First-principles data

Within DFT (LDA), PbGeSeO6 in No. 149 is found to have a volume of 12.5 Å³ per atom.

Experimentally, C7H7ClN2S (P-1) at ambient pressure has a volume of 11.51 Å³/atom (100 K, diffraction). C7H7ClN2S in P-1 (at 2 GPa) was studied in PET-OMAD-S+D3(BJ) (machine-learned potential), where its volume equals 9.5 Å³ per atom.